First-principles data

Sr$_{3}$Au$_{2}$Ge$_{2}$, (001) thin film, about 14 Å thick (on the ordered crystal's own axes) by PBEsol -> a 4.658 Å, cell length b 11.29 Å, average distance from each atom to its closest neighbor 2.816 Å, vertical distance between the top and bottom atoms 12.65 Å
hexagonal Ti$_{2}$PdN (11$\bar{2}$0) surface (space group P6$_{3}$/mmc, #194), 5.9 Å film by HSE06 -> theoretical band gap E$_{g}$ 0.00 eV
monoclinic ordered PbS$_{0.75}$Te$_{0.25}$ (space group Pm, #6) by HSE06 -> theoretical largest E$_{g}$ near the Fermi energy 0.872 eV, theoretical HOMO-LUMO gap 0.872 eV
MnIr2Ni6 (space group P-1) by HSE06 (remark: not the ground state) -> net magnetization 1.08 μB per atom
YScIn2N4 (space group P21/m), Sr substituting for Y, 1 in 4 by r²SCAN+SOC (remark: doubtful: it includes the strain energy of another functional's geometry) -> substitution energy 3.80 eV
tetragonal RbKMgH$_{4}$ (100) surface (space group I4mm, #107), 6.1 Å film by HSE06 -> specific surface energy 0.34 J/m2
orthorhombic ordered Mg$_{0.25}$Zn$_{0.75}$S$_{0.25}$Te$_{0.75}$ (space group Amm2, #38), neutral S vacancy, 32-atom cell by HISS -> theoretical largest E$_{g}$ near the Fermi energy 1.970 eV, theoretical HOMO-LUMO gap 1.970 eV
CaPtZn2 (space group R3m) by PBEsol -> enthalpy of formation -0.52 eV per atom
tetragonal IrRh$_{2}$Al$_{3}$ (space group P4/mmm, #123) by HSE12 -> DOS within ~0.2 eV of E$_{F}$ 0.145 states/eV per atom
monoclinic Nb$_{5}$PdSe$_{8}$ (space group Pm, #6), middle pair by r2SCAN -> a 10.01 Å, cell length b 7.032 Å, cell length c 9.875 Å, minimum distance between the two palladium atoms 3.516 Å
cubic NiAlGe (110) surface (space group F$\bar{4}$3m, #216), 7.9 Å film by HSEsol (remark: doubtful: it includes the strain energy of another functional's geometry) -> specific surface energy 1.73 J/m2
tetragonal CaPtSiGe$_{2}$ (100) surface (space group I4mm, #107), 8.7 Å film by LDA (remark: doubtful) -> DOS within ~0.2 eV of E$_{F}$ 0.380 states/eV per atom
tetragonal Co$_{8}$LiZn$_{3}$Ge$_{4}$ (space group I4/mmm, #139) by HSEsol (remark: doubtful: it includes the strain energy of another functional's geometry) -> mixing energy relative to Co$_{2}$ZnGe and Co$_{2}$LiGe in the P4/mmm structure -39.91 meV per atom
trigonal CsLiTiF$_{6}$ (space group P312, #149) by r2SCAN -> average volume per atom 17.1 Å3/atom; vs measured: CsLiTiF6 (Pbcn): volume = 15.73 Å³/atom (295 K, diffraction)
stannite Cu$_{2}$CdSnS$_{4}$, Be atom occupying a Cd lattice site, 1 in 4 by PBEsol -> a 5.446 Å, cell length c 10.79 Å, average distance from the dopant site to its 4 nearest neighbors 2.175 Å, change in cell volume per atom -3.373 %
orthorhombic La$_{2}$Au$_{4}$Ag$_{3}$ (space group Fmmm, #69) by MACE-MPA-0 (machine-learned potential) -> average volume per atom 22.1 Å3/atom
ZnS (space group P3m1), Sc substituting for Zn (site 1 of 8), 1 in 24 by LDA (remark: doubtful: the moment doesn't fit the electron count, so bands are partly filled on this k-mesh) -> total magnetic moment per cell 0.853 μ_B, maximum local spin moment 0.683 μ_B
tetragonal Fe$_{3}$CoPt$_{4}$ (space group P4/mmm, #123) by PET-OMat-S (machine-learned potential) -> arithmetic mean of the Voigt and Reuss shear moduli 88.15 GPa, VRH Young's modulus 227.3 GPa, C$_{11}$ 334.7 GPa, C$_{12}$ 50.04 GPa, C$_{13}$ 142.8 GPa, C$_{33}$ 280.2 GPa
α-quartz GeO$_{2}$ (10$\bar{1}$1) surface (space group P3$_{1}$21, #152), 13.8 Å film by AM05 -> valence band maximum below the vacuum level 7.39 eV
CuSn4 (space group Ccce) by PBEsol (remark: doubtful) -> arithmetic mean of the Voigt and Reuss shear moduli 17.63 GPa, VRH Young's modulus 48.27 GPa, Voigt-Reuss-Hill Poisson ratio ν$_{VRH}$ 0.369, polycrystalline longitudinal sound velocity 3.331 km s⁻¹, transverse wave speed c$_{T}$ in a polycrystalline solid 1.517 km s⁻¹, Debye temperature from elastic constants 178.1 K
β-MgMoO$_{4}$ (space group C2/m, #12), Pd atom occupying a Mo lattice site (site 2 of 2), 1 in 4 by PBEsol -> substitution energy 10.81 eV
tetragonal Pt$_{9}$CuZn$_{2}$ (space group P4/mmm, #123) by rev-vdW-DF2 (remark: doubtful: it includes the strain energy of another functional's geometry) -> enthalpy of formation -0.24 eV per atom
tetragonal Ge$_{3}$Si$_{2}$C (100) surface (space group I$\bar{4}$m2, #119), 5.5 Å film, hydrogen-capped by LDA -> valence band maximum below the vacuum level 4.27 eV
Ru3Pt2 (space group I4/mmm), Ga substituting for Pt, 1 in 10 by LDA -> DOS within ~0.4 eV of E$_{F}$ 1.067 states/eV per atom